DFT results

crystal & space group & expt. & functional & remark & result \\
\hline
Cu$_4$Fe$_3$O$_{12}$ & Im-3 & - & r2SCAN+U & - & largest atomic moment 3.30 μB; magnetisation 0.00 T; lead of parallel spins over the best other order -34 meV per magnetic atom \\
Ti$_7$CrFe$_8$ & Pm-3m & - & GGA-PBEsol & - & largest atomic moment 1.40 μB; magnetisation 0.00 T; size of the spin polarisation at Fermi level 0.0 %; lead of parallel spins over the best other order -60 meV per magnetic atom \\
KEuI$_3$ & Cmcm & - & GGA-PBE & - & largest atomic moment 6.91 μB; magnetisation 0.37 T; lead of parallel spins over the best other order 0.0 meV per magnetic atom \\
Li$_3$Co$_2$VO$_6$ & C2 & - & r2SCAN+U & - & largest atomic moment 2.57 μB; magnetisation 0.00 T; lead of parallel spins over the best other order -2 meV per magnetic atom \\
MnRuAs & P-62m & net moment 1.32 μB/atom (from the saturation magnetisation) & GGA-PBE & - & largest atomic moment 3.58 μB; magnetisation 1.04 T; size of the spin polarisation at Fermi level 44 %; lead of parallel spins over the best other order 9 meV per magnetic atom \\
La$_2$MgMnO$_6$ & P2$_1$/c & - & r2SCAN+U & - & largest atomic moment 2.57 μB; magnetisation 0.00 T; lead of parallel spins over the best other order -3 meV per magnetic atom \\
KCr$_5$Te$_8$ & C2/m & - & r²SCAN & - & largest atomic moment 3.23 μB; magnetisation 0.45 T; size of the spin polarisation at Fermi level 99 %; lead of parallel spins over the best other order 13 meV per magnetic atom \\
FeCrO$_3$ & R-3 & - & GGA-PBE & - & largest atomic moment 3.51 μB; magnetisation 0.47 T; lead of parallel spins over the best other order -243 meV per magnetic atom \\
NiPd & I4$_1$/amd & - & r²SCAN & - & largest atomic moment 0.97 μB; magnetisation 0.53 T; size of the spin polarisation at Fermi level 76 %; lead of parallel spins over the best other order 74 meV per magnetic atom \\
Fe$_3$Te & P-3m1 & - & r²SCAN & the magnetic order is undecided & largest atomic moment 2.83 μB; magnetisation 0.00 T; size of the spin polarisation at Fermi level 0.0 %; lead of parallel spins over the best other order 0.0 meV per magnetic atom \\
Ta$_3$Fe$_2$Si$_3$ & Cmcm & - & r²SCAN & the magnetic order is undecided & largest atomic moment 0.72 μB; magnetisation 0.00 T; size of the spin polarisation at Fermi level 0.0 %; lead of parallel spins over the best other order 0.0 meV per magnetic atom \\
Ca$_2$CrMoO$_6$ & P2$_1$/c & - & r²SCAN & - & largest atomic moment 2.23 μB; magnetisation 0.21 T; size of the spin polarisation at Fermi level 100 %; lead of parallel spins over the best other order 33 meV per magnetic atom \\